DFT results

With GGA-PBEsol, we obtain for AuGaNCl in R3m a heat of formation of 0.07 eV per atom.
With GGA-PBE, we obtain for CsLiZnF4 in P4/mmm a harmonic average of the effective mass of holes over crystal directions of 1.808 m_0.
Calculations on barium iron tantalate in P4/mmm, #123 (-3% biaxial strain in the (001) plane, other dimensions held) with GGA-PBE (remark: not the ground state) yield a total magnetic moment per atom of 0.38 μ_B/atom.
Calculations on delafossite CuAlO2 in R-3m (+1.6% biaxial strain in the (0001) plane, other dimensions held) with WC (remark: doubtful) yield a harmonic average of the effective mass of holes over crystal directions of 1.750 m_0. Measurements on unstrained CuAlO2 (delafossite 3R, R-3m) find a hole mass of 0.9 m_e (single crystal, in the basal plane, 300 K, ARPES).
With r²SCAN, we obtain for Co3Cu3NiZn in P-6m2, #187 (at 6 GPa) a D(E) averaged from about 0.2 eV below to about 0.2 eV above EF of 0.641 states/eV per atom, a spin polarization ratio near the Fermi energy of -50.14 % and a largest atomic spin magnetic moment of 1.763 Bohr magnetons.
Calculations on WTiC2 in P-6m2 with SCAN (remark: doubtful) yield a D(E) averaged from about 0.2 eV below to about 0.2 eV above EF of 0.363 states/eV per atom.
With GFN1-xTB (tight binding), we obtain for CSi7 in I-42m an effective mass of electrons of 0.34 m_0.
Calculations on a two-dimensional structure of ordered Hf0.5Zr0.5SnTe4 (-1.5% biaxial strain in its plane) with r²SCAN yield a D(E) averaged from about 0.2 eV below to about 0.2 eV above EF of 0.304 states/eV per atom, an elastic strain energy of 4.335 meV per atom and an avg. in-plane σ2D (tension > 0) of -0.921 N/m.
With GGA-PBEsol, we obtain for SiPb in F-43m a vt (polycrystal) of 2.018 km s⁻¹ and a Debye temperature ΘD from the average sound velocity of 215.7 K.
Calculations on Al3AsP2 in P-3m1, #164 with GGA-PBEsol yield a lowest q = 0 optical phonon frequency ν_opt (minus sign if imaginary) of 107.7 cm^-1.
Calculations on Ag2AuSn in P3m1 with PET-OMat-S (machine-learned potential) yield a lowest q = 0 optical phonon frequency ν_opt (minus sign if imaginary) of 39.02 cm^-1.
Calculations on Al3LuO6 in R3, #146 (+1.6% uniaxial strain along [1-100]) with optB88-vdW yield an effective mass of electrons of 0.39 m_0.
With PET-OMAD-S (machine-learned potential), we obtain for rock-salt ScS in Fm-3m (-0.75% biaxial strain in the (110) plane) a mean atomic volume of 16.9 Å^3/atom. In experiments on unstrained ScS (Fm-3m), the volume is 17.23 Å³/atom (diffraction).
With HSE06@PBE, we obtain for tetragonal Ru2Si3 in P-4c2 (-4.5% uniaxial strain along [001]) a calculated band gap Eg of 0.61 eV. Experimentally, unstrained Ru2Si3 (tetragonal, P-4c2) has a band gap of 0.44 eV (high-temperature phase, above 1200 K, high-temperature resistivity).
Calculations on cadmium indium selenide in I-42m, #121 (at 1.5 GPa) with B3LYP yield a calculated min. direct gap of 1.834 eV. Experimentally, CdIn2Se4 (β) at ambient pressure has a smallest direct gap of 1.49 eV (300 K, absorption).
Calculations on CdSeSn2Te2 in P3m1, #156 with GGA-PBEsol yield a heat of formation of -0.32 eV per atom.
With GGA-PBEsol, we obtain for ordered Ge0.25Si0.75O2 in Pmmm, #47 a calculated density of 4.782 g/cc and a ⟨dNN⟩ of 1.785 angstrom.
Calculations on aluminum monophosphide in P-6m2, #187 with r²SCAN yield a mean atomic volume of 16.6 Å^3/atom.
With GGA-PBEsol, we obtain for Al2BGaN4 in P3m1, #156 a lowest q = 0 optical phonon frequency ν_opt (minus sign if imaginary) of 128.5 cm^-1.
Calculations on InN3ScY in P3m1, #156 (-1.5% biaxial strain in the (0001) plane) with GGA-PBE yield an elastic strain energy of 7.379 meV per atom and a mean biaxial stress (tension positive) of -6.153 GPa.
Calculations on CuAlAsCl in R3m with vdW-DF-cx yield a mean atomic volume of 22.0 Å^3/atom.
Calculations on trigonal tellurium in P3121, #152 with GGA-PBEsol yield a lattice parameter a of 4.297 angstrom, a cell parameter along the c axis of 5.950 angstrom, a calculated density of 6.681 g/cc, a ⟨dNN⟩ of 2.904 angstrom, a min. Te–1NN distance of 2.904 angstrom and a distance from Te to its farthest first-shell neighbor of 2.904 angstrom. As measured, it has a = 4.457, c = 5.927 Å (trigonal (A8)) and a density of 6.24 g/cm³ (hexagonal-rhombohedral, metallic).
With LDA (VWN), we obtain for CN2Ti3 in Immm, #71 a D(E) averaged from about 0.2 eV below to about 0.2 eV above EF of 0.367 states/eV per atom.
With GGA-PBEsol, we obtain for magnesite (magnesium carbonate) in R-3c, #167 (at 5 GPa) a lowest q = 0 optical phonon frequency ν_opt (minus sign if imaginary) of 222.5 cm^-1.